Calculations on a sheet of V2Se3Te (+2.4% biaxial strain in its plane) with GGA-PBE yield a largest spin moment on one atom of 1.013 μB, an energy relative to the unstrained cell of 11.52 meV/atom and a mean in-plane stress, positive in tension of 2.232 N/m.
With rVV10+U, we obtain for YTiAl2O6 [I-42m] (on the lattice of YLuAl2O6) a largest spin moment on one atom of 0.781 μB.
Calculations on K3FeF6 [Fm-3m] with PBE+rVV10L yield a largest spin moment on one atom of 4.161 μB.
With LAK, we obtain for Li2MgMn3O8 [R-3m] (biaxial ε∥ = -2.4%, (0001) plane) a largest spin moment on one atom of 2.930 μB. Experiment gives unstrained Li2MgMn3O8 (cation-ordered cubic spinel, P4332) an ordered moment of 3 μB (powder, for Mn, 1.8 K, SQUID magnetisation isotherm up to 7 T).
With r2SCAN meta-GGA, we obtain for MgNiO2 [R-3m] a largest spin moment on one atom of 1.642 μB.
With r2SCAN meta-GGA, we obtain for MgFe3Se4 [P-4m2] (AFM, alternating (110) planes) a largest spin moment on one atom of 3.208 μB.
Calculations on lithium nickel vanadate (LiNiVO4) [Cmcm] (sheared by +1.8% between the [010] and [100] axes) with PBE+U yield a largest spin moment on one atom of 1.754 μB.
Calculations on CaLuMn2O6 [Pmc21] with PBE+U yield a largest spin moment on one atom of 3.620 μB.